Q: What does vdW-DF give for HfZrSn2O8 in #16?
A: The atomic volume is 12.1 A^3/atom.

Q: What does Stillinger-Weber (force field) give for ordered HgSe0.4Te0.6 in #160?
A: The atomic volume is 31.4 A^3/atom.

Task: estimate the r2SCAN result for Ti2TaPd3Si3 in #38.
Answer: atomic volume 14.9 A^3/atom

In experiments on ZrO2 (P21/c), the volume is 11.73 Å³/atom (298 K, diffraction).
Task: estimate the rigid-ion Morse (force field) result for monoclinic ZrO2 in P21/c.
Answer: atomic volume 11.8 A^3/atom

Experiment gives TaMoN (P4/nmm) a volume of 12.34 Å³/atom (diffraction).
Task: estimate the PBEsol result for TaMoN in P4/nmm.
Answer: atomic volume 12.2 A^3/atom

In experiments on Lu (P63/mmc), the volume is 29.50 Å³/atom (diffraction).
Task: estimate the PBEsol result for hcp lutetium.
Answer: atomic volume 27.6 A^3/atom

Task: estimate the PET-MAD-S 1.6+D3(BJ) (machine-learned potential) result for BiSbN2F2 in C2/c.
Answer: atomic volume 14.5 A^3/atom

Task: estimate the PBE result for TiW in Cmmm.
Answer: atomic volume 16.2 A^3/atom